Computed values

[CHGNet 0.3.0 (machine-learned potential)] tetragonal SrSi2, -1.2% uniaxial strain along [001]: volume = 23.3 Å³ per atom [measured: unstrained SrSi2 (I41/amd): volume 22.63 Å³/atom (diffraction)]
[HSE06] Ge3SiO8 (No. 65): calculated smallest direct gap = 4.269 eV
[revPBE+D3(BJ)] SbInSe2Te, ultrathin sheet, +1% biaxial strain in its plane: energy relative to the unstrained cell = 1.453 meV/atom, mean in-plane stress, positive in tension = 0.840 N/m
[WC] Pb2Al (No. 139) (remark: doubtful): mean Fermi velocity = 8.983 10⁵ m/s
[PBEsol] LiFe6Ge4 (No. 166), +1.5% biaxial strain in the (0001) plane, other dimensions held: mean distance to the nearest neighbour = 2.444 Å, shortest distance from Li to its first shell of neighbours = 2.434 Å, longest distance from Li to its first shell of neighbours = 2.434 Å
[PBEsol] Fe2Co2PdNi3 (Pmm2), +2% biaxial strain in the (001) plane: longest distance from Pd to its first shell of neighbours = 2.571 Å, strain normal to the (001) plane = -2.374 %
[SCAN] B5N3Sb2 (R3m) (remark: doubtful: it includes the strain energy of another functional's geometry): formation energy = 0.28 eV per atom
[LDA] NbSn2S6 (No. 164), at 3 GPa: density of states within about 0.2 eV of the Fermi level = 0.256 states/eV per atom